Task: estimate the DFT-r2SCAN result for Rb₇CuF₉ (space group P4/mmm).
Answer: atomic volume 20 Å³ per atom

Q: What does r2SCAN+rVV10 give for K₃BiF₆ (space group P2₁/c)?
A: The atomic volume is 19 Å³ per atom.

Q: What does DFT-r2SCAN give for KWF₄ (space group Immm)?
A: The atomic volume is 16 Å³ per atom.

Q: What does r2SCAN+rVV10 give for TlLuS₂ (space group R3̄m)?
A: The atomic volume is 25 Å³ per atom.

Task: estimate the r2SCAN+U result for Ni5O4(SO4)2 (space group C2/m).
Answer: atomic volume 11 Å³ per atom

Task: estimate the r2SCAN+rVV10 result for K₂Pt₅Br₁₂ (space group P1̄).
Answer: atomic volume 28 Å³ per atom

As measured, GdNi (Cmcm) has a volume of 20.62 Å³/atom (diffraction).
Q: What does DFT-PBE give for GdNi (space group P6₃/mmc)?
A: The atomic volume is 22 Å³ per atom.

Q: What does DFT-r2SCAN give for LaMnFeGe₂ (space group I4̄m2)?
A: The atomic volume is 19 Å³ per atom.

Task: estimate the DFT-PBE result for FeBe₅ (space group F4̄3m) (spin polarization neglected).
Answer: atomic volume 8 Å³ per atom

Q: What does DFT-r2SCAN give for BaSnMo₂O₆ (space group R3m)?
A: The atomic volume is 13 Å³ per atom.

As measured, Ti3Ni4 (R-3) has a volume of 13.03 Å³/atom (293 K, diffraction).
Q: What does DFT-PBE give for Ti3Ni4 (space group R-3)?
A: The atomic volume is 13 Å³ per atom.

Task: estimate the DFT-PBE result for KB₂H₇ (space group C2) (spin polarization neglected).
Answer: atomic volume 12 Å³ per atom

Task: estimate the DFT-r2SCAN result for TaNiIr₂ (space group Cmcm).
Answer: atomic volume 14 Å³ per atom

Task: estimate the DFT-HSE06 result for KSrTaO₄ (space group Cmcm).
Answer: atomic volume 15 Å³ per atom

In the lab, SbSI (Pnma) shows a volume of 29.73 Å³/atom (diffraction).
Q: What does HSEsol give for paraelectric SbSI?
A: The atomic volume is 29 Å³ per atom.

Task: estimate the DFT-PBE result for BaSiO2(OH)2 (space group Fdd2).
Answer: atomic volume 13 Å³ per atom

Task: estimate the r2SCAN+rVV10 result for CrMoBr₆ (space group Fdd2).
Answer: atomic volume 29 Å³ per atom

Task: estimate the DFT-r2SCAN result for CePtSi (space group Imm2).
Answer: atomic volume 20 Å³ per atom

Task: estimate the DFT-r2SCAN result for CaIr₃B₂ (space group P6/mmm).
Answer: atomic volume 13 Å³ per atom

Task: estimate the r2SCAN+D4 result for Bi₃Al₂Te₃Br₆Cl₃ (space group Cm) (spin polarization neglected).
Answer: atomic volume 36 Å³ per atom

Task: estimate the DFT-PBEsol result for Ba₂CuO₃ (space group Immm).
Answer: atomic volume 17 Å³ per atom

In the lab, AlSeCl7 (P1) shows a volume of 28.02 Å³/atom (diffraction).
Q: What does r2SCAN+rVV10 give for AlSeCl₇ (space group P1)?
A: The atomic volume is 26 Å³ per atom.

Q: What does DFT-PBE give for Ti₂TaNb₃ (space group P4mm)?
A: The atomic volume is 18 Å³ per atom.

Experimentally, CaRh6As4 (P-6m2) has a volume of 15.33 Å³/atom (diffraction).
Task: estimate the DFT-r2SCAN result for CaRh6As4 (space group R-3m).
Answer: atomic volume 16 Å³ per atom

Task: estimate the DFT-r2SCAN result for NbTeSCl2 (space group Cm).
Answer: atomic volume 26 Å³ per atom

Q: What does DFT-r2SCAN give for Ti₂NbRu (space group Fm3̄m)?
A: The atomic volume is 16 Å³ per atom.

Q: What does DFT-r2SCAN give for Cs₂CdTiTe₄ (space group I4̄2m)?
A: The atomic volume is 39 Å³ per atom.

Task: estimate the DFT-PBE result for Cs₅Au₂Bi (space group C2/m) (spin polarization neglected).
Answer: atomic volume 57 Å³ per atom

Q: What does DFT-HSE06 give for β-PtO2 (space group Pnnm)?
A: The atomic volume is 11 Å³ per atom.

Q: What does r2SCANh give for Li2MgS2 (space group P-3m1)?
A: The atomic volume is 16 Å³ per atom.

Task: estimate the DFT-HSE06 result for Zn₂GeSe₄ (space group I4̄2m).
Answer: atomic volume 25 Å³ per atom

When AlF3 (R-3c) is measured, the volume is 10.92 Å³/atom (diffraction).
Q: What does DFT-r2SCAN give for AlF₃ (space group Cmmm)?
A: The atomic volume is 12 Å³ per atom.